Computed values

Formula	Symmetry	Case	Functional	Remark	Computed band gap [eV]	experimental value
AgCuAl2Te4	I-4	-	HSE06 hybrid DFT	-	2.07	-
InNbO4	Pnc2	-	rev-vdW-DF2	-	3.30	-
Au3Mn2	I4/mmm	-	PBEsol+SOC	not the ground state	0.00	-
MgMnPt2	Pmmm	-	r2SCAN meta-GGA	-	0.00	-
VWCuPt	Pmmm	-	HSE12s	-	0.00	-
Ba2Sr2Li3AgAs4	Imm2	-	MS1	-	1.02	-
ordered Sc0.25Al0.75N	R3m	-	DFT (PBEsol)	-	2.96	-
K2AgSb	Cmcm	-2.25% uniaxial deformation along [100], cell otherwise fixed	vdW-DF3-opt1	-	1.12	-
ordered BCl1.5I1.5	P-6	-	HSE06+D3	-	3.71	-
K3F2Br	Immm	under uniaxial strain of +3% in the [100] direction	DD-r²SCANH	-	8.43	-
Fe2Rh4SnPb	Cmmm	-	PBEsol+DMFT	-	0.00	-
ordered LiIn0.75Ga0.25	P4/mmm	in the unit cell of Mg4In3Ga	HSE06 hybrid DFT	-	0.00	-
Zr3NiO	Cmcm	+0.75% biaxial strain in the (010) plane	HLE17	-	0.00	-
BaCuGe3	Fmm2	-	DFT-LDA	-	0.00	-
Sb2GaN2As	P3m1	-	MS-B86bl	-	0.25	-
ordered Mg0.8Zn0.2S0.4Se0.6	Imm2	(001) in-plane biaxial strain of +1.5%	DFT (PBEsol)	-	2.42	-
C40 CrSi2	-	-	WC	-	0.35	band gap 0.35 eV (C40, thermal gap, resistivity and Hall effect)
TiTaVRh	F-43m	-	HSE06 hybrid DFT	-	0.00	-
ε-Au3In	-	(001) in-plane biaxial strain of +1.5%	HSE06 hybrid DFT	-	0.00	-
TaAu3	P6_3/mmc	-	M11-L	-	0.00	-
Fr2BaCl4	I4/mmm	-	r²SCAN+SOC	-	4.97	-
VSbO5	C2/c	-	HSE06 hybrid DFT	-	3.61	-
SrAgZn2Ga	Imm2	-	HISS	-	0.00	-
ZrPt2SSe5	P3m1	under uniaxial strain of +0.75% in the [0001] direction	MS-B86bl	-	0.00	-
CoPt4Ni	P4/mmm	+2.25% uniaxial strain along [100], other dimensions held	r2SCAN meta-GGA	-	0.00	-
CsRb2InI6	R3	-	evGW@r²SCAN	-	4.64	-
LiAlS2	P-3m1	-	HSE06 hybrid DFT	-	3.71	-
TaRhNi4	F-43m	-	r²SCAN+rVV10	-	0.00	-
hcp In	P6_3/mmc	-	r²SCAN+SOC	-	0.00	In (phase not stated): band gap 0 eV (a metal, no gap)
GeSe2O6	P21/c	+0.5% biaxial strain in the (100) plane	PBEsol0	-	6.50	unstrained GeSe2O6 (P21/c): band gap 5.27 eV (powder, optical diffuse reflectance)
InGaSc4N6	Cm	-	HSEsol+SOC	-	2.57	-
8H-ZnS	-	under 12 GPa pressure	DD-RSH-CAM	-	4.69	ZnS (8H, P63mc) at ambient pressure: band gap 3.83 eV